Calculated properties

[PBE0] Li3BiS3 (space group R3c): calculated E_g^dir = 4.327 eV
[DFT (LDA)] ordered In0.75Ga0.25Se (space group P3m1), +2% uniaxial strain along [1-100] (remark: doubtful: the gap is so narrow that the bands may be crossed or inverted): calculated electronic band gap = 0.03 eV
[vdW-DF-C09] Pb2TiSnO6 (space group P4mm): formation enthalpy = -2.08 eV/atom
[DFT-r2SCAN] AlB2-type magnesium diboride, +4.5% uniaxial strain along [1-100], other dimensions held: lowest Γ-point phonon frequency excluding acoustic modes (imaginary reported as negative) = 313.6 1/cm
[PBEsol+D3(BJ)] AlB2N3 (space group P63/mmc): direction-averaged hole mass m_h (harmonic mean) = 2.103 m_0
[DFT-PBE] rhombohedral vanadium trioxide, +2% uniaxial strain along [1-100]: calculated electronic band gap = 0.00 eV; vs observed: unstrained V2O3 (monoclinic, antiferromagnetic insulator, C2/c): band gap 0.75 eV (single crystal, optical conductivity)
[DFT-PBEsol] InAlSb2 (space group P3m1): mean atomic volume = 31.7 Å³ per atom
[DFT-PBEsol] As2O3 (diarsenic trioxide), two-dimensional crystal: ionisation energy = 6.08 eV
[DFT-PBE] AuNiBi2 (space group P-3m1): density of states N(E) averaged over approximately E_F ± 0.2 eV = 0.479 states/eV per atom, average Fermi velocity = 6.074 10⁵ m/s
[DFT-PBE] antifluorite Rb2Se (space group Fm-3m), +0.8% biaxial strain in the (110) plane: D_calc = 3.071 g/cm^3, mean nearest-neighbor separation = 3.515 Å, minimum first-shell coordination distance d_min of Rb = 3.515 Å, longest Rb–X distance (X = first-shell neighbor) = 3.539 Å, strain perpendicular to the (110) plane = -0.672 %; vs observed: unstrained Rb2Se (cubic, Fm-3m): density 3.22 g/cm³ (298 K)
[PBE+D3] MgCdZnS3 (space group P3m1): electron effective mass = 0.19 m_0
[AM05] CsCaBr2I (space group Pmma) (remark: without LO-TO splitting): ω_max(Γ) = 206 1/cm
[PET-OMAD-S (machine-learned potential)] Ta2Zr2C3Si (space group R3m) (remark: without LO-TO splitting): ω_max(Γ) = 651 1/cm
[DFT-PBEsol] wurtzite MgO (space group P63mc), at 4.5 GPa: calculated electronic band gap = 3.44 eV; vs observed: MgO (Fm-3m) at ambient pressure: band gap 7.8 eV
[DFT-r2SCAN] WFe (space group Cmmm): magnetization M = 0.00 μ_B/atom
[DFT-r2SCAN] Ag3CuAu2Sn2 (space group Amm2) (remark: doubtful: it includes the strain energy of another functional's geometry): formation enthalpy = 0.03 eV/atom
[PET-OMAD-S (machine-learned potential)] ScGa2AlO6 (space group R3), -2.4% uniaxial strain along [0001]: strain energy E_s = 4.251 meV atom⁻¹, axial stress under uniaxial loading (tensile positive) = -5.749 GPa
[SevenNet-0 (machine-learned potential)] 1T-titanium(IV) selenide (space group P-3m1), at 2 GPa: mean atomic volume = 21.7 Å³ per atom; vs observed: TiSe2 (P-3m1) at ambient pressure: volume 21.60 Å³/atom (diffraction)
[DFT-PBEsol] ZnO (zinc(II) oxide) (space group P42/mnm), at 6 GPa (remark: without LO-TO splitting): ω_max(Γ) = 598 1/cm; vs observed: ZnO (P63mc) at ambient pressure: highest zone-centre phonon 551.7 cm⁻¹ (single crystal, 10 K, inelastic neutron scattering)
[TPSS] ordered Li3OCl0.5Br0.5 (space group P4/mmm), -2% biaxial strain in the (001) plane: calculated electronic band gap = 4.67 eV
[DFT-PBE] Ba2TiRuO6 (space group P4/mmm), +1.5% biaxial strain in the (100) plane, other dimensions held (remark: doubtful): maximum spin magnetic moment on a single atom = 0.491 μB
[PET-OMat-S+D3(BJ) (machine-learned potential)] SnSi7C8 (space group P3m1): elastic stiffness c44 = 129.3 GPa
[MACE-MPA-0 (machine-learned potential)] PbSi5N8 (space group R-3m): elastic stiffness c44 = 143.3 GPa
[GFN1-xTB (tight binding)] 27R-carborundum, +1% biaxial strain in the (0001) plane: electron effective mass = 0.58 m_0; vs observed: unstrained SiC (phase not stated): electron mass 0.6 m_e